Calculations on GeSn9 in R3m (+3% biaxial strain in the (0001) plane) with HSE yield an atomic volume of 35.5 Å^3/atom.
Calculations on trigonal CsZnInCl6 in P312, #149 with HSE yield an atomic volume of 32.4 Å^3/atom.
Calculations on orthorhombic Zr4C3O in Cmmm, #65 with HSE yield an atomic volume of 12.7 Å^3/atom.
With HSE, we obtain for tetragonal LiCuGa2S4 in I-4, #82 an atomic volume of 19.4 Å^3/atom.
With optPBE-vdW, we obtain for tetragonal Ti6Ga2C in P4/mmm, #123 an atomic volume of 15.3 Å^3/atom.
With r²SCAN, we obtain for C54 TiGe2 in Fddd an atomic volume of 15.8 Å^3/atom. When it is measured, the volume is 15.97 Å³/atom (diffraction).
With PET-OMat-S (machine-learned potential), we obtain for AgCu in P63/mmc an atomic volume of 17.0 Å^3/atom.
Calculations on V3Si2Ge4 in C2 with r²SCAN yield an atomic volume of 13.8 Å^3/atom.
With LDA, we obtain for orthorhombic Y2NiCu in Amm2, #38 an atomic volume of 19.2 Å^3/atom.
With PET-OMAD-S+D3(BJ) (machine-learned potential), we obtain for tetragonal CdAs2 in P43212, #96 an atomic volume of 26.0 Å^3/atom.
With r²SCAN, we obtain for orthorhombic PbMgSnTe3 in Imm2, #44 an atomic volume of 31.4 Å^3/atom.
Calculations on hexagonal TiSiC2 in P63mc, #186 with MACE-MPA-0 (machine-learned potential) yield an atomic volume of 11.6 Å^3/atom.